Computed values

Formula & Symmetry & Case & Method & Remark & Result & experiment \\
\hline
CdBeGe2As4(010) surface & Pc & - & r2SCAN meta-GGA & - & surface energy 0.63 J/m² & - \\
Au2Ti3N2 & R-3m & - & r2SCAN meta-GGA & - & shear modulus 79 GPa; Young's modulus 208 GPa & - \\
Li5Te2Br & Imm2 & neutral Br vacancy, Br-rich & r2SCAN meta-GGA & - & defect formation energy 4.33 eV & - \\
SnNiZr & Pnma & - & r2SCAN meta-GGA & - & volume 17.9 Å³ per atom & SnNiZr (F-43m): volume = 19.04 Å³/atom (diffraction) \\
La2Sc3O7 & C2/m & (20-3) surface & r2SCAN meta-GGA & - & surface energy 1.22 J/m² & - \\
Hf5Te4 & I4/m & - & r2SCAN meta-GGA & - & shear modulus 37 GPa; Young's modulus 98 GPa & - \\
dimorphite (As4S3) & - & - & r2SCAN+rVV10 & - & volume 26.1 Å³ per atom & volume = 26.08 Å³/atom (diffraction) \\
ScMgZrNb2Al5 & R-3m & - & DFT (PBEsol) & - & volume 17.5 Å³ per atom & - \\
Pd2Ti & I4/mmm & neutral Pd monovacancy & r2SCAN with the RPA's correction & - & energy of a vacancy of Pd with the RPA's correction 1.94 eV & - \\
D022 Al3Ti & - & - & r2SCAN meta-GGA & - & volume 15.7 Å³ per atom & - \\
YLu2C & P-3m1 & - & r2SCAN+D4 & - & bulk modulus 65 GPa & - \\
Bi4O4Se3(001) surface & Amm2 & - & r2SCAN+rVV10 & may be polar & surface energy 0.65 J/m² & - \\
AuKTe(11-24) surface & P63/mmc & - & r2SCAN meta-GGA & - & ionization potential 4.04 eV & - \\
Al4Ru3Fe & Im-3m & - & r2SCAN meta-GGA & - & spin polarisation of the current, negative for the minority spin 0.00 %; lowest plasma frequency of any direction 4.39 eV; highest plasma frequency of any direction 4.39 eV; resistivity times mean free path 13.4 10⁻¹⁶ Ω m²; resistivity times mean free path, along the best axis 13.4 10⁻¹⁶ Ω m²; resistivity times mean free path, along the worst axis 13.4 10⁻¹⁶ Ω m² & - \\
V4SnO12 & P-1 & - & DD-RSH-CAM with spin-orbit coupling & - & computed band gap 4.68 eV & - \\
AlAgV & P4/nmm & N interstitial defect & r2SCAN meta-GGA & - & binding energy of one added N atom 1.79 eV; volume that one added N atom takes up 6.3 Å³; change of the cell's net moment with one N atom added 0.15 μB & - \\